Calculated properties

Compound & Space group & System & Functional & Theoretical bandgap [eV] & experiment \\
\hline
VB$_{4}$ & Immm, #71 & in the NbB$_{4}$ lattice & HISS & 0.00 & - \\
C10H6Br2AgI4N2 & P-1 & at 3 GPa & r2SCAN+D3(BJ)-ATM & 0.00 & - \\
MgZn$_{2}$SSe$_{2}$ & Imm2, #44 & - & hybrid DFT (HSE06) & 2.83 & - \\
CsLiZrF$_{6}$ & P312, #149 & (0001) in-plane biaxial strain of +3% & GW (G₀W₀@r2SCAN) & 10.77 & - \\
magnesium silicon nitride & Cm, #8 & in the MgGeN$_{2}$ lattice & DD-r2SCANH & 4.18 & unstrained MgSiN2 (wurtzite-type superstructure, orthorhombic, Pna21): band gap 5.6 eV (powder, X-ray absorption and emission spectroscopy) \\
Zr2Pt2GaBi & I-42d & +1% biaxial strain in the (110) plane & hybrid DFT (HSE06) & 1.18 & - \\
Ti2RuNiBi2 & I-42d & +1.6% biaxial strain in the (001) plane & hybrid DFT (HSE06) & 0.59 & - \\
WMo3S4Te4 & P-6m2 & +0.75% shear strain between [11-20] and [1-100] & rev-vdW-DF2 & 0.00 & - \\
FeSi-type chromium monogermanide & - & +1.5% [111] uniaxial strain & hybrid DFT (HSE06) & 0.00 & - \\
Hf$_{4}$BP$_{3}$ & Pm$\bar{3}$m, #221 & - & DFT (r2SCAN) & 0.00 & - \\
Pb3Cl4Br2 & P-3m1 & - & hybrid DFT (HSE06) & 3.94 & - \\
LiAu$_{2}$F$_{4}$ & Fd$\bar{3}$m, #227 & - & hybrid DFT (HSE06) & 0.00 & - \\